With r2SCAN, we obtain for CsSc8Te10 (P-3) a volume of 29.1 Å³/atom. With r2SCAN, we obtain for NiPd4Pt8Al (R-3m) a volume of 14.8 Å³/atom. Calculations on MgZnO2 (P4/nmm) with r2SCAN yield a volume of 9.5 Å³/atom. Calculations on chalcopyrite MgSiN2 (I-42d) with r2SCAN yield a volume of 10.5 Å³/atom. With r2SCAN+rVV10, we obtain for Cs4Li3SiSbAs2Te (P2/m) (no spin) a volume of 32.7 Å³/atom. Calculations on Cs12Ag6Bi5AuCl36 (P-1) with HSEsol yield a volume of 30.4 Å³/atom. Calculations on CaFe3B2 (P6/mmm) with r2SCAN yield a volume of 11.8 Å³/atom. Calculations on Ir3CuSn4 (Pmn2_1) with r2SCAN yield a volume of 19.4 Å³/atom. Calculations on Zr5Hg2Pb2C2N2 (P-3m1) with r2SCAN yield a volume of 17.7 Å³/atom. Calculations on SrAl2C2 (P-3m1) with HSEsol yield a volume of 13.8 Å³/atom. Calculations on RaBa3(PF6)8 (Amm2) with HSE06+D3 yield a volume of 14.7 Å³/atom. With r2SCAN, we obtain for Ca3Ir2 (R-3) a volume of 24.6 Å³/atom. With r2SCAN, we obtain for Sr3Ce2O6 (C2/m) a volume of 18.2 Å³/atom. With r2SCAN+rVV10, we obtain for ScHfAsP (P4/nmm) a volume of 18.9 Å³/atom. Calculations on Lu3CuO6 (P-1) with r2SCAN+U yield a volume of 12.2 Å³/atom. With r2SCAN, we obtain for Cu3SbTe4 (Pmn2_1) a volume of 27.8 Å³/atom. Calculations on NaLiWO4 (P4_122) with r2SCAN yield a volume of 12.1 Å³/atom. Calculations on K2CuVTe4 (Fddd) with r2SCAN+rVV10 yield a volume of 32.5 Å³/atom. Calculations on Sm6Ni16AlSi6 (Fm-3m) with r2SCAN yield a volume of 14.4 Å³/atom. With r2SCAN+rVV10, we obtain for NaSc12Zr9S24 (P-62m) a volume of 19.0 Å³/atom. With r2SCAN, we obtain for FeGe3 (P-1) a volume of 15.8 Å³/atom. Calculations on Ta3Ge (I-4) with r2SCAN yield a volume of 17.3 Å³/atom. With HSE06+D3, we obtain for Au3Sb4P8IF48 (P-1) a volume of 16.7 Å³/atom. Calculations on MnSc2Se2S2 (Cm) with r2SCAN yield a volume of 21.6 Å³/atom. Calculations on ThTe (I41md) with r2SCAN+rVV10 yield a volume of 31.8 Å³/atom. Experiment gives ThTe (Pm-3m) a volume of 28.27 Å³/atom (diffraction). With r2SCAN+rVV10, we obtain for CoAlHfTe3 (P-3m1) a volume of 26.5 Å³/atom. With r2SCANh, we obtain for Ca12SiC23 (Pm) a volume of 16.6 Å³/atom. Calculations on Ga2AlGe3As3O18 (P321) with r2SCAN+rVV10 yield a volume of 9.0 Å³/atom. Calculations on Sn2(CN2)3 (R-3c) with r2SCAN yield a volume of 15.9 Å³/atom. Calculations on MoIr (P4/mmm) with r2SCAN yield a volume of 14.8 Å³/atom. Experiment gives MoIr (Pmma) a volume of 14.64 Å³/atom (diffraction). Calculations on Ru2MnIn (Fm-3m) with r2SCAN yield a volume of 14.9 Å³/atom. Calculations on WPt4 (I4/m) with r2SCAN yield a volume of 15.2 Å³/atom.